## KSb2Se4 (P-1, No. 2)
HSE results
theoretical Eg: 1.61 eV

## cryolite-type YNa3F6 (P21/c, No. 14)
HSE results
theoretical Eg: 8.98 eV

## intermetallic MgNi2Bi4 (Cmcm, No. 63)
HSE06 with spin-orbit coupling results
theoretical Eg: 0.00 eV

## lanthanum beryllium scandium sulfide (La3BeScS7) (P63, No. 173)
r²SCAN results
theoretical Eg: 1.34 eV

## Cd3ZnS4 (I-42m)
r²SCAN+rVV10 results
theoretical Eg: 1.71 eV

## Al11GaAg12Se12S12 (P1, No. 1)
r²SCANh results
theoretical Eg: 2.67 eV

## Cd15Be8RuO24 (P1)
HSE results
theoretical Eg: 0.78 eV

## lanthanum nickel arsenide (LaNiAs) (P63/mmc, No. 194)
HSE06 with spin-orbit coupling results
theoretical Eg: 0.00 eV

## RhBi7Ge8Te20 (P3m1, No. 156)
HSE results
theoretical Eg: 0.98 eV

## Ag2MoO4 (Fd-3m)
an optimally tuned hybrid with spin-orbit coupling results
theoretical Eg: 4.82 eV
experimental value: optical gap 3.38 eV (the highest of five samples, the lowest being 3.30 eV, at an unstated temperature, by diffuse reflectance, on a powder)

## Ba3GeO5 (P4/ncc)
DD-r²SCANH with spin-orbit coupling results
theoretical Eg: 5.96 eV

## Zn5SeS4 (I-4m2)
DD-RSH-CAM with spin-orbit coupling results
theoretical Eg: 3.62 eV